Calculated properties

DFT-r2SCAN gives Sc2AlN3 (Pmn21) a formation energy of -1.92 eV per atom. r2SCAN+rVV10 predicts that the (110) surface of Ca3InSbTe3 (Pm-3m) has a surface energy of 0.63 J/m². DFT-PBEsol gives the (010) surface plane of Na2FeN2 (Ibam) a surface energy of 0.54 J/m². the RPA on a reaction (on r2SCAN's orbitals) gives HgAs2S4 (P1) an energy given off on taking up O2 by the RPA of 4.10 eV per molecule. r2SCAN+rVV10 gives the (111) surface plane of CO (Pnma) a surface energy of 0.05 J/m². r2SCAN+rVV10 gives ScTa3N6 (Ia-3) a net magnetic moment of 0.00 μB per atom. r2SCAN+rVV10 predicts that Au2Sc2SnS4 (P-3m1) has a density of 6.44 g/cm³, an energy above competing phases of 232 meV/atom, a cohesive energy of 4.65 eV/atom and a states at Fermi level of 0.27 per eV per atom. r2SCANh predicts that NaHfS2 (R-3m) has a theoretical band gap of 0.00 eV. HSE06, with r2SCAN's spin-orbit correction predicts that LiInSe2 (R-3m) has a theoretical band gap in the cell of 1.58 eV. In experiments on LiInSe2 (orthorhombic, Pna21), the band gap is 2.86 eV (direct). DFT-r2SCAN predicts that the (201) surface of Be4Te3Se (P-4m2) (remark: may be polar) has a surface energy of 0.57 J/m². DFT-r2SCAN gives Ti3W (P21/m) an excess of the states just below the Fermi level over those just above of 1 % and a density of states on the side that has fewer of 1.33 per eV per atom. DFT-r2SCAN predicts that LiCa6NiMn2O12 (R32) has a net magnetic moment of 0.00 μB per atom. DFT-r2SCAN gives Sc3NbFe6Al2 (P3m1) a formation energy of -0.24 eV per atom. r2SCAN+rVV10 predicts that Ni3PdSb3 (Pmn21) has a density of 9.12 g/cm³, an energy above competing phases of 20 meV/atom, a cohesive energy of 4.21 eV/atom and a states at Fermi level of 0.48 per eV per atom. r2SCAN+rVV10 gives 1T-NbTe2 (non-spin-polarized) a volume of 27.1 Å³ per atom. As measured, NbTe2 (C2/m) has a volume of 26.20 Å³/atom (diffraction). DFT-r2SCAN predicts that Zr3O4NF (Amm2) has a density of 6.57 g/cm³, an energy above competing phases of 198 meV/atom and a cohesive energy of 7.03 eV/atom. r2SCAN with spin-orbit coupling in second variation predicts that FeCoPd2Pt2 (Amm2) has an orbital moment of the most magnetic atom in r2SCAN of 0.046 μB. PBEsol+DMFT at 600 K predicts that Mg4Ti3VN8 (P63/mmc) (double counting: following, bands: pbesol, kelvin: 600) has a magnetic ions' share of the states at the poorer edge of the gap by DMFT, taken as 0 if there is no gap or a wide band sets it of 0.00 %. DFT-r2SCAN gives NiPdSi (P4/nmm) a formation energy of -0.48 eV per atom. DFT-r2SCAN gives MgMn2Rh2P4 (P21/m) a volume of 14.8 Å³ per atom. DFT-r2SCAN gives Sr2CoRh (R3m) a net magnetic moment of 0.00 μB per atom. DFT-r2SCAN predicts that the (010) surface of Mn2Fe3Al3 (Immm) has a surface energy of 1.93 J/m². DFT-r2SCAN predicts that RbNbO3 (P4mm) has a volume of 16.2 Å³ per atom. As measured, RbNbO3 (P-1) has a volume of 17.24 Å³/atom (diffraction). DFT-r2SCAN predicts that Ti2MoN4 (Pnnm) has a net magnetic moment of 0.00 μB per atom.